Calculated properties

As measured, TaCo2 (Fd-3m) has a volume of 12.59 Å³/atom (diffraction). We ran r2SCAN meta-GGA on the Ta-Co compound TaCo2 in I4/mmm and found that its atomic volume is 13.3 Å3/atom.
When CoPSi in Pmn2_1 is calculated with r2SCAN meta-GGA, the atomic volume is 12.9 Å3/atom.
When TiNi3 in P63/mmc (no spin) is calculated with r2SCAN meta-GGA, the atomic volume is 11.4 Å3/atom.
When scandium chromium hafnium oxide (ScCrHfO5) in Cc is calculated with DFT (PBE), the atomic volume is 11.4 Å3/atom.